First-principles data

D022 titanium trialuminide [I4/mmm, #139] by EAM (force field) (remark: doubtful: it relaxed to a cell whose proportions differ from the given one's by over 8%) => bulk modulus 114 GPa [measured: bulk modulus 97 GPa (ultrasonic pulse echo)]
indium monoantimonide [F-43m, #216], at the lattice parameters of GaSb by DFT (LDA) => bulk modulus 107 GPa [measured: unstrained InSb (F-43m): bulk modulus 46.6 GPa (300 K, from measured elastic constants)]
Ta3Nb5 [Pmmm] by MACE-MPA-0 (machine-learned potential) => bulk modulus 176 GPa
wurtzite aluminium arsenide, at the lattice parameters of GaAs by DFT-PBEsol => bulk modulus 76 GPa [measured: unstrained AlAs (F-43m): bulk modulus 74 GPa (X-ray diffraction in a diamond anvil cell)]
SiSn [P63mc] by DFT (LDA) => bulk modulus 65 GPa
rock-salt ZrN [Fm-3m] by DFT (r2SCAN) => bulk modulus 265 GPa [measured: bulk modulus 248 GPa]
gallium bismide [F-43m, #216], at the lattice parameters of GaSb by PBE+D3(BJ) => bulk modulus 66 GPa
Hf3Zr2N5 [I4/mmm, #139] by MACE-MPA-0 (machine-learned potential) => bulk modulus 267 GPa
zinc blende ZnSe by SevenNet-l3i5 (machine-learned potential) => bulk modulus 58 GPa [measured: bulk modulus 64.57 GPa]
TaMo3N4 [R-3m, #166] by PET-OMat-S (machine-learned potential) => bulk modulus 314 GPa
InBAsSb [R3m, #160] by DFT-PBE => bulk modulus 62 GPa
strontium diiodide [Fm-3m, #225] by DFT-PBEsol => bulk modulus 25 GPa
Ru3Sb [Pm-3m, #221], at the lattice parameters of Ni3Sb by SevenNet-l3i5 (machine-learned potential) => bulk modulus 485 GPa
GeSc2Te4 [I-4m2] by SevenNet-0 (machine-learned potential) => bulk modulus 39 GPa
HfWAlC [P-6m2] by PET-OMat-S (machine-learned potential) => bulk modulus 174 GPa
willemite-II trisilicon tetranitride by DFT-PBE => bulk modulus 252 GPa [measured: Si3N4 (β, P63/m): bulk modulus 234 GPa (ceramic, hot-pressed, textured)]
elemental rhodium [Fm-3m, #225] by GFN1-xTB (tight binding) => bulk modulus 194 GPa [measured: bulk modulus 276 GPa (fcc, 298 K, annealed)]
WVGeSi3 [Cm, #8] by PET-MAD-S 1.6 (machine-learned potential) => bulk modulus 181 GPa
CrMoC2 [Pmm2] by SevenNet-l3i5 (machine-learned potential) => bulk modulus 401 GPa
magnesium silicon nitride [P3m1, #156] by DFT-PBE => bulk modulus 150 GPa [measured: MgSiN2 (Pna21): bulk modulus 184 GPa (powder)]
GaAlB2N4 [Pm, #6] by DFT-PBE => bulk modulus 235 GPa
Ga3PSb2 [I-4m2, #119] by MACE-MPA-0 (machine-learned potential) => bulk modulus 56 GPa
Al3AsP2 [P3m1, #156] by DFT (LDA) => bulk modulus 84 GPa
Ba2TiRuO6 [Fm-3m, #225] by DFT-PBEsol => bulk modulus 182 GPa